Simulation summary

MnCuCoAl (F-43m) / HSE / bulk elastic modulus: 116 GPa
TiMn2Mg (P4/mmm, No. 123) / MACE-MPA-0 (machine-learned potential) / bulk elastic modulus: 86 GPa
BeCdSiO4 (I-4, No. 82) / r²SCAN / bulk elastic modulus: 120 GPa
CaYPt2Ga (Imm2, No. 44) / GGA-PBEsol / bulk elastic modulus: 106 GPa
Fe5GaZn2 (P4/mmm, No. 123) / SevenNet-0 (machine-learned potential) / bulk elastic modulus: 157 GPa
Ta3Au (Cmmm), at 8 GPa / PET-OMat-S (machine-learned potential) / bulk elastic modulus: 224 GPa
Co5Ni3Mn2 (Amm2, No. 38) / SevenNet-l3i5 (machine-learned potential) / bulk elastic modulus: 206 GPa
InScCl6 (C2, No. 5) / rev-vdW-DF2 / bulk elastic modulus: 16 GPa
Al4GeSb2Se (I-42m, No. 121), at the lattice parameters of Ga4GeSb2Se / GGA-PBEsol / bulk elastic modulus: 58 GPa
LiHfRhPb (F-43m, No. 216) / r²SCAN / bulk elastic modulus: 129 GPa
Rb2KNbO4 (I-42m, No. 121) / GGA-PBEsol / bulk elastic modulus: 32 GPa
MnFe3Co3 (Fmm2) / GGA-PBEsol / bulk elastic modulus: 215 GPa
Al4GaP5 (I-4, No. 82) / r²SCAN / bulk elastic modulus: 91 GPa
Sr2ErPt4Si3 (P-4m2, No. 115) / PET-OMat-S (machine-learned potential) / bulk elastic modulus: 101 GPa
Rh5RuAl6 (Cmmm, No. 65) / GGA-PBEsol / bulk elastic modulus: 215 GPa
CoFe7 (Fm-3m, No. 225) / PET-OMat-S (machine-learned potential) / bulk elastic modulus: 62 GPa
Nb5Te2 (I4/mmm, No. 139) / rVV10 / bulk elastic modulus: 71 GPa
Zn4ScGaO7 (P63/mmc) / GGA-PBEsol / bulk elastic modulus: 162 GPa
MnRu2Al3 (P4/mmm, No. 123) / r²SCAN (remark: doubtful) / bulk elastic modulus: 164 GPa
HfNb2Sn (P21/m) / PET-OMat-S (machine-learned potential) / bulk elastic modulus: 134 GPa
SrMgZnSi2 (P4_2/mmc, No. 131) / r²SCAN / bulk elastic modulus: 62 GPa
SrZrO3 (R-3, No. 148) / GGA-PBEsol / bulk elastic modulus: 124 GPa; vs observed: SrZrO3 (Pnma): bulk modulus = 157 GPa (powder, quoted from McKnight et al. and Knight and Bull)
Fe2PdPt6 (C2/m, No. 12) / SevenNet-0 (machine-learned potential) / bulk elastic modulus: 208 GPa
CsCuSe (P6_3/mmc, No. 194), at the lattice parameters of TlCuSe / r²SCAN / bulk elastic modulus: 77 GPa